DFT results

According to DFT (PBEsol), GaTaO₄ (#65) has a hole mass (harmonic mean over directions) of 1.749 m_e, a shear modulus (Hill average) of 100.7 GPa, a Young's modulus (Hill average) of 259.9 GPa, a Poisson's ratio (Hill average) of 0.290 and a longitudinal speed of sound in a polycrystal of 6.541 km/s. According to HSE12s, NiRhAl2 (Fm-3m) has a lowest optical phonon at the zone centre (negative if imaginary) of 164.4 cm⁻¹. At the r²SCAN+SOC level, BaCd₅ (#191) shows an energy of formation of -0.3 eV/atom. According to HSE03, BaLaZn3In (P3m1) has a computed band gap of 0.0 eV. According to evGW@r²SCAN, AlIn3Si2S2 (C2) has a computed smallest direct gap of 1.797 eV. According to r2SCAN meta-GGA, BaScSe₂F (#123) has an energy of formation of -2.8 eV/atom. At the r²SCAN+SOC level, La₄Sc₂O₉ (#8) (remark: doubtful: it includes the strain energy of another functional's geometry) shows an energy of mixing from Sc2O3 and La2O3 in the C2/m structure of 66.25 meV/atom. According to r2SCAN meta-GGA, BeZn4SSe4 (R3m) (remark: without LO-TO splitting) has a top optical phonon of 527 cm-1. According to HISS, GeS₂ (#58) has a computed smallest direct gap of 1.416 eV. At the MACE-MPA-0 (machine-learned potential) level, NaSr₂AcTeSe₃ (#6) shows an energy of formation of -1.8 eV/atom. At the PET-OMAD-S (machine-learned potential) level, BeAg₂SiTe₄ (#121) shows a lowest optical phonon at the zone centre (negative if imaginary) of 46.87 cm⁻¹. According to DFT-LDA, Ru2CuAl3 (Cmmm) has a density of states within about 0.2 eV of the Fermi level of 0.322 states/eV per atom. At the DFT (PBEsol) level, Pt₂CuB (#74) shows a density of states within about 0.4 eV of the Fermi level of 0.342 states/eV per atom, a shear modulus (Hill average) of 33.40 GPa, a Young's modulus (Hill average) of 94.91 GPa, a highest zone-centre vibration of the computed cell of 468.2 cm⁻¹, a Poisson's ratio (Hill average) of 0.421 and a longitudinal speed of sound in a polycrystal of 3.968 km/s. At the r²SCAN+D4 level, La₂TlTe (#63) shows an energy of formation of -1.2 eV/atom. At the DFT (PBEsol) level, SrMgAu₂Al₂ (#164) shows a density of states within about 0.2 eV of the Fermi level of 0.358 states/eV per atom, a shear modulus (Hill average) of 35.75 GPa, a Young's modulus (Hill average) of 91.32 GPa, an elastic constant C11 of 152.5 GPa, an elastic constant C12 of 62.28 GPa and an elastic constant C13 of 32.31 GPa. At the vdW-DF-cx level, CaPtAl (P-62m) shows an energy of formation of -0.9 eV/atom. At the r2SCAN meta-GGA level, Mg3Sb2 (P-3m1) (+1.5% uniaxial strain along [0001], other dimensions held) shows a mean distance to the nearest neighbour of 2.886 Å, a shortest distance from Sb to its first shell of neighbours of 2.825 Å and a longest distance from Sb to its first shell of neighbours of 3.130 Å. At the DFT (PBEsol) level, HfFe5 (F-43m) (+2.4% uniaxial strain along [110]) shows a computed band gap of 0.0 eV. At the HSE06 hybrid DFT level, rock-salt BaO (Fm-3m) (+1.6% uniaxial strain along [001]) shows a computed band gap of 3.3 eV. As measured, unstrained BaO (Fm-3m) has a band gap of 3.9 eV. According to HSE06 hybrid DFT, yuanjiangite (AuSn) has a volume of 23 Å³/atom. As measured, it has a volume of 22.35 Å³/atom (diffraction). According to r2SCAN meta-GGA, Ca₂Ag₃Au₃Ga₄ (#44) has an energy of formation of -0.4 eV/atom. At the DFT-LDA level, WMoIrPt (Pmmm) shows a volume of 15 Å³/atom. According to r2SCAN meta-GGA, MgScIrGe (#216) has a lowest optical phonon at the zone centre (negative if imaginary) of 118.6 cm⁻¹, a mean lattice thermal conductivity at 300 K of 3.030 W/(m K) and a mean lattice thermal conductivity at 300 K with a single isotope of each element of 3.058 W/(m K). According to r2SCAN meta-GGA, orthorhombic tridymite (SiO₂) (#20) (+1% biaxial strain in the (100) plane) has a computed smallest direct gap of 6.273 eV. As measured, unstrained SiO2 (P42/mnm) has an optical gap of 8.75 eV (single crystal, 290 K, optical absorption threshold).